Calculated properties

cubic PuSn (Fm-3m)
functional: MACE-MPA-0 (machine-learned potential)
remark: not the ground state
elastic constant C11: 97.85 GPa
elastic constant C12: 0.47 GPa
elastic constant C44: -11.03 GPa

rhombohedral RbYbO2 (R-3m)
functional: HSE06
electron band mass: 0.54 mₑ

BaRu2SiP (I4mm), -3% uniaxial strain along [001], other dimensions held
functional: HSE06
average DOS within approximately ±0.2 eV of the Fermi level: 0.303 states/eV per atom
ΔE vs. the undeformed cell: 4.587 meV atom⁻¹
uniaxial stress (tension positive): -2.518 GPa

trigonal PbMg7S6Se2 (P3m1), on the lattice of CdMg7S6Se2
functional: HLE16
remark: doubtful
hole eff. mass (directional harmonic avg.): 5.375 mₑ

trigonal LaLuAl2O6 (P-3m1)
functional: PBEsol
50th-percentile optical transition energy: 9.601 eV

monoclinic Ga5BN5P (Cm)
functional: PET-MAD-S 1.6 (machine-learned potential)
remark: without LO-TO splitting
ω_max(Γ): 879 cm-1

hcp Pt (P63/mmc)
functional: vdW-DF-cx
remark: doubtful
average Fermi velocity: 3.547 10⁵ m/s

HfZr2VN4 (Cm), +0.75% uniaxial strain along [100]
functional: PBEsol+DMFT
largest paramagnetic-state d-shell local moment at long times: 1.995 μB
largest unscreened (instantaneous) d-shell local moment: 2.457 μB

triclinic C2H6N10O2 (P-1)
functional: HSE06+D3
atomic volume: 9.0 A^3/atom
experiment: volume = 8.77 Å³/atom (298 K, diffraction)

monoclinic Mn3Fe2Co (Pm)
functional: PBEsol
average DOS within approximately ±0.2 eV of the Fermi level: 1.541 states/eV per atom
near-EF spin polarization: 20.29 %
maximum local spin moment: 2.086 μB

trigonal HfV3Cd2C2 (P3m1)
functional: r2SCAN
ΔEf: -0.41 eV atom⁻¹

tetragonal Mn2AlPt (P4/mmm)
functional: HSE06
remark: not the ground state
atomic volume: 15.0 A^3/atom

Al6AsSb5 (Pmm2)
functional: PET-OMat-S (machine-learned potential)
atomic volume: 29.0 A^3/atom

monoclinic Cr2Br7Cl (Cm)
functional: PBE0-1/3
magnetic moment: 0.40 μB/atom

rhombohedral ZrSn2S3Se3 (R3)
functional: r²SCAN+rVV10
atomic volume: 25.0 A^3/atom

tetragonal Sc3Ni2Ag (P4/mmm)
functional: PBEsol+DMFT
largest paramagnetic-state d-shell local moment at long times: 0.060 μB
largest unscreened (instantaneous) d-shell local moment: 1.016 μB
quasiparticle mass renormalisation: 1.102

Ti2TaMoGeSi (Pm)
functional: r2SCAN
atomic volume: 15.5 A^3/atom

tetragonal CoCuAl (I4mm)
functional: BEEF-vdW
atomic volume: 12.1 A^3/atom

GaSBr (Amm2)
functional: SCAN+rVV10
electron band mass: 0.31 mₑ

cubic GeAs2 (Pa-3)
functional: rSCAN
average DOS within approximately ±0.4 eV of the Fermi level: 0.341 states/eV per atom

cubic CsSrH3 (Pm-3m)
functional: LDA
ε(0): 19.9

rhombohedral RbNa2Cu3P2 (R-3m)
functional: HSE06
atomic volume: 20.8 A^3/atom

hexagonal Y3MnAl3Sn2 (P-62m)
functional: optPBE-vdW
atomic volume: 22.0 A^3/atom

orthorhombic LaY2RhPd2Al3 (Amm2)
functional: MACE-MPA-0 (machine-learned potential)
ΔEf: -0.87 eV atom⁻¹

monoclinic Y4H11F (Cm)
functional: HSE06
calculated electronic band gap: 0.89 eV

half-Heusler TiPtGe
functional: MS2
hole eff. mass (directional harmonic avg.): 0.646 mₑ

AgAlO2 (P63/mmc), +2.4% biaxial strain in the (11-20) plane, other dimensions held
functional: TPSS
calculated electronic band gap: 1.26 eV
experiment: unstrained AgAlO2 (Pna21): band gap = 2.83 eV

tetragonal Gd2S2Te (I4/mmm)
functional: HSE06
magnetic moment: 2.80 μB/atom

LuVNO (P4/mmm)
functional: TASK
maximum local spin moment: 2.477 μB

tetragonal Lu2CrAlO6 (P4/mmm)
functional: r²SCAN+rVV10
remark: not the ground state
atomic volume: 10.2 A^3/atom

monoclinic Cd3AlGa2Bi3Te3 (Cc)
functional: PET-MAD-S 1.6 (machine-learned potential)
ΔEf: -0.29 eV atom⁻¹

tetragonal Ca5Au4Mg (P4/mmm)
functional: LDA
remark: doubtful: it includes the strain energy of another functional's geometry
ΔEf: -0.63 eV atom⁻¹